We ran PBEsol on orthorhombic Si2N2O (Cmc2_1, orthorhombic) and found that its cell volume per atom is 12.0 A^3/atom. In the lab, Si2N2O (Cmc21) shows a volume of 11.81 Å³/atom (diffraction).
We ran PBEsol+SOC on rock-salt LaN (Fm-3m) (+3% biaxial strain in the (001) plane) and found that its cell volume per atom is 18.8 A^3/atom. Experiment gives unstrained LaN (Fm-3m) a volume of 18.50 Å³/atom (diffraction).
We ran WC on Cd2MgS3 (P3m1) (+3.6% biaxial strain in the (0001) plane) and found that its directionally averaged hole effective mass (harmonic mean) is 0.408 m0.
We ran PBE on ZrN (P63/mmc) and found that its average DOS within approximately ±0.2 eV of the Fermi level is 0.276 states/eV per atom.
When zinc-blende GaN (F-43m) (+1.5% uniaxial strain along [001]) is calculated with PBE, the ρ is 5.878 g cm⁻³, the mean nearest-neighbour distance is 1.973 Å, the d_min(Ga–first shell) is 1.973 Å, the longest Ga bond length in the first coordination shell is 1.973 Å and the average lateral strain is -0.499 %. Measurements on unstrained GaN (zincblende, F-43m) find a density of 6.08 g/cm³.
We ran PBE on tetragonal SiPb (I-4m2, tetragonal) and found that its cell volume per atom is 24.5 A^3/atom.
When hexagonal ScIn2AlO6 (P-6m2, hexagonal) (lattice parameters set to ScGa2AlO6 values) is calculated with r2SCAN+rVV10, the theoretical band gap is 3.73 eV.
We ran r2SCAN on SrPb3 (Pm-3m) (+1% biaxial strain in the (111) plane) (remark: doubtful) and found that its mean Fermi speed is 5.416 10⁵ m/s.
When monoclinic Pb3SnTi2O9 (Cm, monoclinic) is calculated with LDA+U, the theoretical band gap is 2.52 eV.
When tetragonal ZrHfN2 (P4/mmm, tetragonal) (lattice parameters set to ZrTiN2 values) is calculated with PBEsol, the mean nearest-neighbour distance is 2.197 Å and the average Hf-site bond length (6 nearest neighbors) is 2.204 Å.
We ran WC on cubic LaGa6 (Pm-3m, cubic) (remark: doubtful: differences from other cells or methods may come from unequal k-meshes, smearings or other settings) and found that its average DOS within approximately ±0.2 eV of the Fermi level is 0.848 states/eV per atom.
We ran PBEsol on a two-dimensional crystal of InGaSe2 (in-plane strain: +2%, biaxial) (remark: without LO-TO splitting) and found that its ω_max(Γ) is 264 1/cm.